Simulation summary

Formula	Space group	System	measured	Theory	Remark	Average volume per atom [Å³/atom]
cubic elemental iron	Im-3m	(001) biaxial strain, ε = +1.6%	unstrained Fe (Im-3m): volume = 11.84 Å³/atom (diffraction)	MACE-MPA-0 (machine-learned potential)	-	12.1
cubic Al3InP4	P-43m	(001) biaxial strain, ε = +0.5%	-	PBE+D3	-	21.9
orthorhombic TaZrGe2	Cmmm	external pressure of 5 GPa	-	PBE	-	17.4
AlCNi3	Pm-3m	-	-	PBEsol	-	10.4
cubic AgCd	Pm-3m	-	volume = 18.46 Å³/atom (diffraction)	r²SCAN	-	18.7
ScAl5N6	C2/m	-	-	PBEsol	-	8.8
orthorhombic Fe2CoNiB2	Fmm2	-	-	MACE-MPA-0 (machine-learned potential)	-	8.9
ZrSi2O6	C222	-	-	PBE	-	17.5
B2 MgSc	Pm-3m	-	-	PBE	-	23.3
orthorhombic Li2H2PCl	Amm2	-	-	PBE+D3(BJ)	-	13.8
monoclinic MgZnW2O8	P2	external pressure of 4 GPa	-	PBE	-	11.0
tetragonal Cu2ZnPbS4	I-4	-	-	r²SCAN	-	20.6
A-type lanthanum sesquioxide	-	external pressure of 3 GPa	La2O3 (Ia-3) at ambient pressure: volume = 18.62 Å³/atom (diffraction)	PBE	doubtful	16.3
4H-elemental silicon	P63/mmc	-	Si (Fd-3m): volume = 20.02 Å³/atom (diffraction)	SevenNet-0 (machine-learned potential)	-	20.4
ZrSi	F-43m	at 12 GPa	ZrSi (Cmcm) at ambient pressure: volume = 17.49 Å³/atom (diffraction)	PBEsol	-	23.4
bronze-phase titanium(IV) oxide	-	(010) biaxial strain, ε = +1.2%	unstrained TiO2 (P42/mnm): volume = 10.41 Å³/atom (diffraction)	MACE-MPA-0 (machine-learned potential)	-	12.5
Al3NPSb	P3m1	-	-	TPSS	-	19.2
PbSrSn2O6	P-6m2	-	-	SevenNet-l3i5 (machine-learned potential)	-	15.8
monoclinic In2GeHfO7	Cm	-	-	SevenNet-0 (machine-learned potential)	-	14.5
hexagonal germanium(II) sulfide	P63mc	-	GeS (Pnma): volume = 20.48 Å³/atom (diffraction)	rev-vdW-DF2	-	25.2
zinc-blende cadmium(II) telluride	-	-	volume = 34.01 Å³/atom (diffraction)	PBE	-	36.4
tetragonal PbSb2Te4	I-4m2	-	-	PBEsol	-	33.3
monoclinic zirconium(IV) oxide	-	+1% uniaxial strain parallel to [001]	unstrained ZrO2 (P21/c): volume = 11.70 Å³/atom (diffraction)	rigid-ion Morse (force field)	-	11.9
monoclinic GaAlS3	Cc	(001) biaxial strain, ε = -1.5%	-	r²SCAN	-	21.3